First-principles data

[r²SCAN] Mg2SnGeSb4 in I-4, (211) surface: surface energy per unit area = 0.56 J m⁻²
[HSE] orthorhombic SiTeS in I2₁2₁2₁, no. 24: calculated band gap = 1.81 eV
[r2SCANh] monoclinic NaBiTi₂O₂F₈ in C2, no. 5: calculated Eg (direct) = 4.64 eV, bandgap calculated with spin–orbit coupling (SOC) = 4.45 eV, mass per unit volume = 4.27 g/cc, energy relative to competing phases = 37 meV atom⁻¹
[r2SCAN+U] monoclinic CrTaO₄ in P2/m, no. 10: mean atomic volume = 11.6 A^3/atom
[r2SCAN+rVV10] orthorhombic KHg₂NbMo₂Te₂Se₄ in Amm2, no. 38: mass per unit volume = 7.41 g/cc, energy relative to competing phases = 27 meV atom⁻¹, atomisation energy per atom = 3.74 eV/atom
[GGA-PBEsol] monoclinic CaMnAlF₇ in P2/m, no. 10: mass per unit volume = 2.98 g/cc, energy relative to competing phases = 35 meV atom⁻¹
[r²SCAN] rhombohedral Ho₆IrO₁₂ in R3̄, no. 148, (0001)-oriented surface (remark: 4f levels left out): E_vac − E_VBM = 5.86 eV
[HSE] hexagonal AgScTe₂ in P6₃mc, no. 186: calculated Eg (direct) = 1.88 eV, mass per unit volume = 5.78 g/cc, energy relative to competing phases = -15 meV atom⁻¹
[r²SCAN] orthorhombic Re₇Ir in Pmma, no. 51: mean atomic volume = 14.6 A^3/atom
[r²SCAN] Mg4Cu15Ag5CdZn15 in R-3m: mean atomic volume = 13.9 A^3/atom
[r²SCAN] cubic TaPtAl in F4̄3m, no. 216, temperature: 300: highest principal lattice thermal conductivity (LTC) at 300 K from an r2SCAN phonon BTE calculation = 57.91 W/m-K, isotope-pure κph at T = 300 K, averaged over directions (BTE, r2SCAN) = 58.73 W/m-K, four-phonon contribution to the total scattering rate of heat-carrying phonons at 300 K (BTE, r2SCAN) = 6.4 %, thermal-conductivity-weighted median phonon mean free path at 300 K from r2SCAN BTE calculations = 158.3 nm, κph,a (300 K, r2SCAN BTE) = 57.91 W/m-K, lattice contribution to the thermal conductivity along b at 300 K (Boltzmann transport, r2SCAN meta-GGA) = 57.91 W/m-K
[HSE] PtGa2O5 in C2/m: total magnetic moment per atom = 0.00 μ_B/atom
[r2SCAN+rVV10] rhombohedral Mg₂Ni₃Ge in R3̄m, no. 166: mean atomic volume = 13.3 A^3/atom
[an independent-particle absorption spectrum (r2SCAN+rVV10, shifted to HSE06's gap)] orthorhombic KInSe in Pmn2₁, no. 31, gap: HSE06, wavelength: 589, thickness: 500: calculated optical absorption edge minus bandgap = 0.08 eV, refractive index n (λ = 589 nm) = 3.17, birefringence (λ = 589 nm) = 0.384
[r2SCAN+D4] orthorhombic GeSe in Cmc2₁, no. 36: mean atomic volume = 23.2 A^3/atom; vs experiment: GeSe (Pnma): volume = 22.57 Å³/atom (diffraction)
[r2SCAN+rVV10] tetragonal ordered Hg₀.₂₅Cd₀.₅Zn₀.₂₅Se in P4̄2m, no. 111: bulk modulus B = 57 GPa
[r2SCAN+U] TiW2O6 in P42/mnm: total magnetic moment per atom = 0.00 μ_B/atom
[r²SCAN] Cs4Zn6Ga3AlSnBi12 in R3m, no spin: mass per unit volume = 7.28 g/cc, atomisation energy per atom = 2.20 eV/atom
[DD-r2SCANH with spin-orbit coupling] hexagonal YAlO3 in P63/mmc: calculated band gap = 6.78 eV
[HSE] monoclinic Os₂GeP₂S in Pm, no. 6: total magnetic moment per atom = 0.00 μ_B/atom
[r2SCAN+rVV10] Ca2(O2)F2 in P-1: enthalpy of formation = -3.23 eV/atom
[strained cells' stresses (r2SCAN+rVV10)] tetragonal ordered Mg₀.₂₅Hg₀.₂₅Cd₀.₅Se in I4̄2m, no. 121: input longitudinal modulus for the AMSET calculation = 72 GPa
[r2SCAN+D4] tetragonal Si₃C₂S₂ in P4₂/nmc, no. 137: bulk modulus B = 63 GPa
[vdW-DF-cx] orthorhombic Ga₂Se₃ in Imm2, no. 44: mean atomic volume = 24.6 A^3/atom; vs experiment: Ga2Se3 (Cc): volume = 24.56 Å³/atom (diffraction)
[r2SCAN+rVV10] monoclinic InAsS in P2₁/m, no. 11: visible light transmission (VLT) at 10 nm film thickness = 25 %, plasmonic quality factor −ε1/ε2 at 633 nm = 0.00, reflectance R at λ = 633 nm = 44 %, absolute reflectance anisotropy between polarizations at 633 nm = 13 points, CIELAB a* − b* = -1.0
[G₀W₀@r2SCAN (with r2SCAN's spin-orbit coupling added)] orthorhombic Mg₂GeO₄ in Imma, no. 74: calculated spin-orbit-corrected G0W0 minimum direct gap = 6.22 eV, calculated ΔEg (direct minus fundamental, SOC-corrected G0W0) = 0.15 eV
[r²SCAN] hexagonal Tl₂Mg₂O₅ in P6₃/mmc, no. 194, (101̄2)-oriented surface: E_vac − E_VBM = 6.00 eV
[r²SCAN] orthorhombic Sc₂S₃ in Fddd, no. 70, carriers: electrons, per-atom: 0.1: superconducting critical temperature Tc with 0.1 added electrons per atom in r2SCAN = 0.0 K, r2SCAN-based critical temperature for superconductivity in anisotropic theory under n-type doping of 0.1 electrons per atom = 0.0 K, EPC constant λ at an n-type doping level of 0.1 electrons/atom (r2SCAN) = 0.23, ω_log (r2SCAN, electron doping of 0.1 e/atom) = 25.2 meV
[r²SCAN] Sn2Sb2Te2Se3 in P-3m1: mean atomic volume = 30.1 A^3/atom
[r²SCAN] rhombohedral Pb₃Ta₄O₁₃ in R3m, no. 160, (0001)-oriented surface: surface energy per unit area = 0.97 J m⁻²
[r²SCAN] rhombohedral SnBi₄As₃ in R3m, no. 160, (202̄5)-oriented surface: surface energy per unit area = 0.26 J m⁻²
[r2SCAN+U] tetragonal CsCuO in I4/mmm, no. 139: mass per unit volume = 4.82 g/cc, energy relative to competing phases = -53 meV atom⁻¹